Computed values

Within rigid-ion Morse (force field), ZrGeO4 (I41/amd, No. 141) ((001) in-plane biaxial strain of -1%) is found to have a mean atomic volume of 12 Å³ per atom. In the lab, unstrained ZrGeO4 (I41/a) shows a volume of 10.41 Å³/atom (diffraction). InGaSe2 (Cm, No. 8) was studied in r2SCAN+rVV10, where its mean atomic volume equals 25 Å³ per atom. Within HSEsol+SOC, Mg6Al2N (Fm-3m, No. 225) is found to have a mean atomic volume of 18 Å³ per atom. Within r2SCAN+D3(BJ), BaRhO6I (P312, No. 149) is found to have a mean atomic volume of 15 Å³ per atom. Mg2GeO4 (Fd-3m, No. 227) (ε_[001] = -3%, uniaxial) was studied in HISS, where its mean atomic volume equals 10 Å³ per atom. As measured, unstrained Mg2GeO4 (Fd-3m) has a volume of 10.01 Å³/atom (diffraction). Within GGA-PBEsol, HfPdNiGa (F-43m, No. 216) is found to have a mean atomic volume of 15 Å³ per atom. Within r²SCAN, BeCuAgGeSe4 (I-4, No. 82) is found to have a mean atomic volume of 22 Å³ per atom. Within HSE, Na2AgTlCl6 (R3) is found to have a mean atomic volume of 26 Å³ per atom. Na2YInO4 (P2/m) was studied in GGA-PBEsol, where its mean atomic volume equals 13 Å³ per atom. Within GFN1-xTB (tight binding), wurtzite InAs (P63mc, No. 186) (ε_[0001] = +1.6%, uniaxial) is found to have a mean atomic volume of 28 Å³ per atom. When unstrained InAs (F-43m) is measured, the volume is 27.79 Å³/atom (diffraction). Within BEEF-vdW, ICl (P21/c, No. 14) (remark: doubtful: it relaxed to a cell whose proportions differ from the given one's by over 8%) is found to have a mean atomic volume of 41 Å³ per atom. Experimentally, it has a volume of 35.72 Å³/atom (diffraction). Within r2SCAN+D3(BJ)+SOC, AlBAs2 (Pmn21) is found to have a mean atomic volume of 18 Å³ per atom. Rb2Te (P4/nmm, No. 129) was studied in SG4, where its mean atomic volume equals 46 Å³ per atom. Within GGA-PBEsol, InAl3N2Sb2 (Cm, No. 8) is found to have a mean atomic volume of 20 Å³ per atom. Within MACE-MPA-0 (machine-learned potential), Sc2ZrPd3 (P4/mmm, No. 123) is found to have a mean atomic volume of 18 Å³ per atom. AlB2-type MgB2 (P6/mmm) (+3% uniaxial strain along [11-20]) was studied in GGA-PBEsol, where its mean atomic volume equals 10 Å³ per atom. Experiment gives unstrained MgB2 (P6/mmm) a volume of 9.68 Å³/atom (diffraction).